Calculated properties

crystal	symmetry	case	method	remark	result	lab value
GdTaO4	P2/c	-	r2SCAN meta-GGA	without LO-TO splitting	highest phonon wavenumber at q = 0 (without LO–TO splitting) 808 cm⁻¹	-
Ti₂ZrPb₃O₉	Cmmm	-	MACE-MPA-0 (machine-learned potential)	without LO-TO splitting	highest phonon wavenumber at q = 0 (without LO–TO splitting) 797 cm⁻¹	-
Sn4S2TeSe	Pm	-	rVV10	-	lattice constant a 4.700 Å; b-axis length 4.224 Å; length of lattice vector c 11.72 Å; density ρ 5.321 g/cm^3; average nearest-neighbor distance ⟨dNN⟩ 2.749 Å; cell angle beta (conventional cell) 90.18 degrees	-
ordered Ge₀.₅SiSn₀.₅C	Cm	(100) in-plane biaxial strain of -1.5%	DFT (PBEsol)	-	density of states within about 0.2 eV of the Fermi energy 0.127 states/eV per atom; elastic strain energy 5.852 meV atom⁻¹; ⟨σ∥⟩ (tension positive) -4.140 GPa	-
Sc5InN6	P2/m	-1% uniaxial strain along [010]	MACE-MPA-0 (machine-learned potential)	without LO-TO splitting	highest phonon wavenumber at q = 0 (without LO–TO splitting) 630 cm⁻¹	-
Pt₃S₂Se₄	C2/m	(001) in-plane biaxial strain of -2.4%	optB88-vdW	doubtful: it relaxed to a cell whose proportions differ from the given one's by over 8%	elastic strain energy 12.71 meV atom⁻¹; ⟨σ∥⟩ (tension positive) -3.984 GPa	-
Mg6WSO12	R-3	-	PET-OMAD-S (machine-learned potential)	-	bulk modulus 147 GPa	-
2H-WTe2	P63/mmc	-	rev-vdW-DF2	without LO-TO splitting	highest phonon wavenumber at q = 0 (without LO–TO splitting) 235 cm⁻¹	-
B2 CdAu	-	(001) in-plane biaxial strain of +2.4%	DFT (PBE)	-	density of states within about 0.2 eV of the Fermi energy 0.258 states/eV per atom; mean Fermi speed 14.63 10⁵ m/s; elastic strain energy 2.406 meV atom⁻¹; ⟨σ∥⟩ (tension positive) 0.620 GPa	-
In7P6As	R3m	-	DFT-LDA	-	mean atomic volume 25.2 A^3/atom	-
ZrTiS2Se2	P3m1	-3% biaxial strain in the (0001) plane	MACE-MPA-0+D3(BJ) (machine-learned potential)	without LO-TO splitting	highest phonon wavenumber at q = 0 (without LO–TO splitting) 340 cm⁻¹	-
MgGeN₂	R3m	-	GW (G0W0@PBE)	-	calculated direct band gap 1.218 eV	MgGeN2 (Pna21): band gap 4.28 eV (film, optical transmittance)